{"formula": "As1 Fr1 Na2 O4", "sg": "I4̄2m, tetragonal", "xc": "r2SCAN+D3(BJ)", "mean electron effective mass [electron masses]": 0.38}
{"formula": "Rb1 Sb1 Te2", "sg": "R3̄m, rhombohedral", "xc": "hybrid DFT (HSE06)", "mean electron effective mass [electron masses]": 0.16}
{"formula": "Ag1 Sb1 Sn1", "sg": "P3m1, trigonal", "xc": "DFT-PBEsol", "formation energy [eV per atom]": 0.08}
{"formula": "Ba2 Mg1 Mo1 O6", "sg": "Fm3̄m, cubic", "xc": "AM05", "calculated band gap [eV]": 2.15, "measured": "band gap = 2.7 eV (powder, diffuse reflectance)"}
{"formula": "Bi1 Li2 Te4 Y1", "sg": "P2/m, monoclinic", "xc": "optB88-vdW", "remark": "doubtful", "mean electron effective mass [electron masses]": 0.27}
{"formula": "B2 Mg1 O4", "sg": "Cccm, orthorhombic", "xc": "PBEsol+D3(BJ)", "calculated smallest direct gap [eV]": 5.748}
{"formula": "Nb2 Si6 W1", "sg": "C222, orthorhombic", "xc": "DFT-PBEsol", "formation energy [eV per atom]": -0.58}
{"formula": "Cu1 Ga5 Hf1", "sg": "P4/mmm, tetragonal", "xc": "DFT-PBEsol", "bulk modulus [GPa]": 98}
{"formula": "La3 S1 Te2", "sg": "P3̄m1, trigonal", "xc": "r2SCAN+SOC", "formation energy [eV per atom]": -2.02}
{"formula": "RbBiTe2", "sg": "R-3m", "xc": "DFT (r2SCAN)", "volume [Å³ per atom]": 39.2}
{"formula": "Ta3W", "sg": "Immm", "xc": "SevenNet-0 (machine-learned potential)", "volume [Å³ per atom]": 17.7}
{"formula": "Na2YBiO4", "sg": "P2/m", "case": "at 2.5 GPa", "xc": "DFT (r2SCAN)", "lowest optical phonon at the zone centre (negative if imaginary) [cm⁻¹]": 54.35, "mean electronic relative permittivity": 4.202, "long-wavelength refractive index (mean over directions)": 2.050}
{"formula": "Zn3HgS3Se", "sg": "Pm", "xc": "SevenNet-l3i5 (machine-learned potential)", "volume [Å³ per atom]": 22.6}
{"formula": "C2 Si2 Ta1 Ti3", "sg": "Pmm2, orthorhombic", "xc": "optB86b-vdW", "remark": "doubtful: it includes the strain energy of another functional's geometry", "formation energy [eV per atom]": -0.32}
{"formula": "Li2GeI4", "sg": "C2/m", "xc": "DFT-PBEsol", "formation energy [eV per atom]": -0.99}
{"formula": "Al5 Rh2 Ru3", "sg": "P2/m, monoclinic", "case": "at the lattice parameters of Ru₃Ni₂Al₅", "xc": "DFT-PBEsol", "resistivity at 300 K [μΩ cm]": 9.2}
{"formula": "ordered GeAs₀.₂₅P₀.₇₅", "sg": "I4mm, tetragonal", "case": "at 9 gigapascals", "xc": "DFT-PBEsol", "volume [Å³ per atom]": 16.5}
{"formula": "MgZn5S4Se2", "sg": "P3m1", "xc": "PBEsol+D3(BJ)", "volume [Å³ per atom]": 20.1}
{"formula": "Cu4 Ir1 Ti1", "sg": "F4̄3m, cubic", "xc": "r2SCAN+rVV10", "density of states within about 0.2 eV of the Fermi level [states/eV per atom]": 0.776}
{"formula": "ordered Cd₀.₈Hg₀.₂Se", "sg": "R3m, rhombohedral", "xc": "DFT-PBEsol", "bulk modulus [GPa]": 52}
{"formula": "Au1 In1 Te4", "sg": "C2/m, monoclinic", "case": "under biaxial strain of +3% in the (001) plane", "xc": "DFT-PBEsol", "lattice constant a [Å]": 13.28, "lattice constant b [Å]": 4.347, "lattice constant c [Å]": 7.309, "density [g/cm³]": 7.972, "mean distance to the nearest neighbour [Å]": 2.839, "shortest distance from In to its first shell of neighbours [Å]": 2.948}
{"formula": "As2SSe2", "sg": "R-3m", "case": "+1.5% biaxial strain in the (0001) plane", "xc": "HSE06+D3(BJ)", "calculated smallest direct gap [eV]": 0.571, "energy relative to the unstrained cell [meV/atom]": 4.279, "mean in-plane stress, positive in tension [GPa]": 2.223}
{"formula": "C1 N3 Nb1 W3", "sg": "Amm2, orthorhombic", "xc": "DFT (r2SCAN)", "electron-phonon coupling constant λ": 0.622, "electrons' mean free path at 300 K [nm]": 5.350}
{"formula": "Mg4 Sc1 Sr1", "sg": "F4̄3m, cubic", "case": "under uniaxial strain of +0.8% in the [110] direction", "xc": "PET-OMat-S (machine-learned potential)", "lowest optical phonon at the zone centre (negative if imaginary) [cm⁻¹]": 100.5}
{"formula": "Ge1 O4 Zr1", "sg": "Cmmm, orthorhombic", "xc": "MACE-MPA-0 (machine-learned potential)", "bulk modulus [GPa]": 196, "measured": "Ge1 O4 Zr1 (I41/a): bulk modulus = 238 GPa"}
{"formula": "Li4 P2 Sr1", "sg": "R3̄m, rhombohedral", "xc": "SCAN0", "calculated band gap [eV]": 2.56}
{"formula": "Al1 Ga1 Hg1 S3 Se1", "sg": "P1, triclinic", "xc": "DFT-PBEsol", "static dielectric constant": 11.4}
{"formula": "Mg1 Ni1 O2", "sg": "P4/mmm, tetragonal", "xc": "DFT-PBEsol", "net magnetic moment [μB per atom]": 0.02}
{"formula": "Ni2InSn", "sg": "P-6m2", "xc": "DFT (LDA)", "density of states within about 0.4 eV of the Fermi level [states/eV per atom]": 0.498}
{"formula": "Al7 Ni1", "sg": "C2/m, monoclinic", "xc": "EAM (force field)", "bulk modulus [GPa]": 89}
{"formula": "cubic CdSe", "sg": "F4̄3m, cubic", "case": "under uniaxial strain of -1.6% in the [111] direction", "xc": "Stillinger-Weber (force field)", "energy relative to the unstrained cell [meV/atom]": 1.959, "uniaxial stress, positive in tension [GPa]": -1.412}
{"formula": "Mg3STe2", "sg": "Imm2", "xc": "DFT-PBEsol", "mean electron effective mass [electron masses]": 0.20}